## Hf3Se4Te2 [P-3m1, trigonal], bromine substitutional on tellurium, 1 in 8
PBE+D3(BJ) results
substitution energy E_sub: -0.9 eV

## In2GaP2Sb [P3m1]
DFT-PBE results
B0: 51 GPa

## cubic gallium phosphide
PET-OMat-S (machine-learned potential) results
volume per atom: 21 Å³ per atom
lab value: volume 20.24 Å³/atom (diffraction)

## ordered Al0.5In0.5GaO3 [R3, rhombohedral], neutral antisite indium on the aluminum sublattice, 40-atom cell, from the pure elements
DFT (LDA) results
remark: doubtful: it includes the strain energy of another functional's geometry
energy of formation: 4.3 eV

## TaNb2C3 [P-3m1], neutral Nb-on-Ta antisite, 24-atom cell
DFT-PBE results
electronic density of states near the Fermi level (within about 0.4 eV): 0.353 states/eV per atom

## BaSrSnTiO6 [F-43m]
DFT-PBE results
highest Γ-point phonon frequency of the simulation cell: 749.6 cm-1

## MoGeSi [I4mm]
DFT-PBE results
B0: 181 GPa

## ordered Si0.5Sn0.5 [Imm2, orthorhombic]
PET-OMat-S (machine-learned potential) results
volume per atom: 29 Å³ per atom

## Y2Sc2InN5 [I4/mmm], (110) surface, 7.1 Å film
DFT (LDA) results
ionization potential: 3.8 eV

## zinc metastannate [R3c, rhombohedral], antimony substitutional on zinc, 1 in 8
DFT-PBE results
a-axis lattice constant: 5.429 angstrom
length of lattice vector c: 14.31 angstrom
average of the 3 shortest interatomic distances from the doping site: 2.257 angstrom
relative change in volume per atom: 3.606 %

## 1T-hafnium disulfide [P-3m1, trigonal], 2D slab, 1 layer
PET-OMat-S+D3(BJ) (machine-learned potential) results
E_f: -1.6 eV per atom

## Hf2CH [R-3m, rhombohedral], (10-10) surface plane, 4.7 Å film
DFT-PBEsol results
electronic density of states near the Fermi level (within about 0.2 eV): 0.640 states/eV per atom